Calculated properties

We ran PBEsol on Cu3Nb2O8 (P-1) (remark: not the ground state; doubtful) and found that its density of states within about 0.4 eV of the Fermi level is 0.296 states/eV per atom.
When the Si_Sb defect (site 3 of 4) in In5Al2Sb7 (Imm2) (1 in 14) is calculated with r2SCAN-L (remark: doubtful: it includes the strain energy of another functional's geometry), the substitution energy is 1.17 eV.
We ran PBEsol on a neutral F vacancy in NaHF2 (Pnnm) (32-atom cell) and found that its net spin moment of the cell is 1 μB and its largest spin moment on one atom is 0.077 μB.
We ran PBEsol on the (110) HfMnIrRh surface (F-43m) (6.6 Å film) and found that its density of states within about 0.2 eV of the Fermi level is 0.726 states/eV per atom and its largest spin moment on one atom is 3.959 μB.
We ran HSE06 on the Si_As defect in AlB3P3As (Pm) (1 in 8) and found that its computed widest gap near the Fermi level is 0.708 eV and its computed gap between filled and empty levels is 0.000 eV.
When the La_Sc^{0} defect (next to 12 Al, 3 La and 1 Sc) in LaSc3Al8 (P3m1) (36-atom cell) is calculated with HSE06, the density of states within about 0.4 eV of the Fermi level is 0.446 states/eV per atom.
When the (001) Ruddlesden-Popper distrontium titanate surface (12.5 Å film) is calculated with TPSS (remark: doubtful: it includes the strain energy of another functional's geometry), the surface energy is 0.61 J/m².
When the (100) surface of Hf2Au3 (P4/nmm) (8.8 Å film) is calculated with LDA (remark: doubtful: it includes the strain energy of another functional's geometry), the surface energy is 2.34 J/m².
When the V_O^{0} defect in Ag3O (P-31m) (24-atom cell) is calculated with r²SCAN, the density of states within about 0.4 eV of the Fermi level is 0.134 states/eV per atom.
We ran HISS on a (110) film of MgSc2Ir (about 9 Å thick (on the ordered crystal's own axes)) and found that its density of states within about 0.2 eV of the Fermi level is 0.580 states/eV per atom.
When the (110) Pb4SSe2Te surface (P4/mmm) (6.2 Å film) is calculated with r²SCAN, the surface energy is 0.11 J/m².
When the (10-10) CoAuCuSn3 surface (P-3m1) (10.6 Å film) is calculated with LDA (remark: doubtful: it includes the strain energy of another functional's geometry), the surface energy is 1.14 J/m².
When the (110) Au6InSn3 surface (Cmc21) (13.9 Å film) is calculated with optPBE-vdW (remark: doubtful: it includes the strain energy of another functional's geometry), the surface energy is 0.41 J/m².
When the Cd_Al defect (next to 8 Al and 4 Ti) in TiTaAl4 (I-4m2) (1 in 16) is calculated with MVS, the density of states within about 0.4 eV of the Fermi level is 0.427 states/eV per atom.
When bulk NiSi (Pnma) is measured, the band gap is 0 eV (a metal, no gap). We ran BLYP on the (001) B20 nickel monosilicide surface (P213) (11.2 Å film) and found that its computed band gap is 0.00 eV.
When the V_Pb^{0} defect (site 1 of 4) in Pb4Cd3S5Te2 (P1) (28-atom cell, from the pure elements) is calculated with PBEsol, the formation energy is 1.84 eV.
When the (010) Co3NiCu3 surface (Imm2) (5.2 Å film) is calculated with PBEsol, the work function is 4.82 eV.
We ran r²SCAN on the V_La^{0} defect in La2NbIr4Ge3 (P-4m2) (30-atom cell, from the pure elements) and found that its formation energy is 4.46 eV.
When Cd2Mg3ZnO6 (Cm) is calculated with MACE-MPA-0 (machine-learned potential), the volume is 13.5 Å³ per atom.
When CsScUSe5 (Cmcm) is calculated with HSE06, the density of states within about 0.4 eV of the Fermi level is 0.000 states/eV per atom and the largest spin moment on one atom is 1.937 μB.
We ran HSE06 on Ba2Sr2PbTe5 (Amm2) and found that its volume is 39.6 Å³ per atom.
We ran MS-B86bl on the Ti_Si defect in B2 ruthenium monosilicide (1 in 16) and found that its density of states within about 0.4 eV of the Fermi level is 0.142 states/eV per atom.
We ran PBEsol on the Au_Mg defect in wolframite-type magnesium molybdate (P2/c) (1 in 4) and found that its substitution energy is 7.38 eV.
We ran PBEsol+DMFT on a (11-20) film of RuCu (about 8 Å thick, with Ir for the outermost Ru) (remark: doubtful: differences from other cells or methods may come from unequal k-meshes, smearings or other settings) and found that its mass enhancement of the quasiparticles is 1.209.
When Ti5Cu (Cmmm) is calculated with PBEsol, the volume is 15.6 Å³ per atom.
When the (110) surface of rock-salt TmAs (Fm-3m) (6.1 Å film) is calculated with LDA, the computed band gap is 0.00 eV.
We ran HSE06 on Ba2ZnBi2 (Cmc21) (remark: doubtful: it includes the strain energy of another functional's geometry) and found that its formation energy is -0.86 eV per atom.
We ran r2SCAN+SOC on the (100) WTi3C4 surface (I4/mmm) (6.4 Å film) and found that its computed band gap is 0.00 eV.
When the Ge_In defect (site 2 of 2) in In3Al2As5 (I-4m2) (1 in 9) is calculated with SevenNet-l3i5+D3(BJ) (machine-learned potential), the substitution energy is 0.61 eV.
We ran PBEsol on a neutral As vacancy (site 4 of 4) in Al7P3As4 (R3m) (42-atom cell, from the pure elements) and found that its formation energy is 3.67 eV.
When the V_Ta^{0} defect (site 2 of 2) in Ta3Nb5 (P4/mmm) (32-atom cell) is calculated with r2SCAN+SOC, the density of states within about 0.4 eV of the Fermi level is 1.317 states/eV per atom.
When Y3Co2Zn (P4/mmm) is calculated with mBEEF (remark: doubtful: it includes the strain energy of another functional's geometry), the formation energy is -0.29 eV per atom.